Calculated properties

Calculations on AgBiS₂ (P3m1) with DFT (r2SCAN) yield a magnetic moment per atom of 0.00 μB/atom.
With hybrid DFT (HSE06), we obtain for In3AlAs4 (I-42m) a magnetic moment per atom of 0.00 μB/atom.
With r2SCAN+rVV10, we obtain for NaSnP (R3̄m) a magnetic moment per atom of 0.00 μB/atom.
Calculations on CdAl2O4 (R3m) with DFT (r2SCAN) yield a magnetic moment per atom of 0.00 μB/atom.
With DFT (r2SCAN), we obtain for Ti2NbAu2B4 (C2/m) a magnetic moment per atom of 0.00 μB/atom.
With DFT-PBEsol, we obtain for La₁₁AgAl₆B₆₀ (P4/mmm) a magnetic moment per atom of 0.00 μB/atom.
Calculations on Ti₁₂Pt₂Au₄C₉ (R3̄m) with DFT (r2SCAN) yield a magnetic moment per atom of 0.00 μB/atom.
Calculations on FeRh₆B₃ (Cm) with DFT (r2SCAN) yield a magnetic moment per atom of 0.49 μB/atom. When FeRh6B3 (alloy, P63mc) is measured, the saturation moment per atom is 0.36 μB (magnetisation measurement).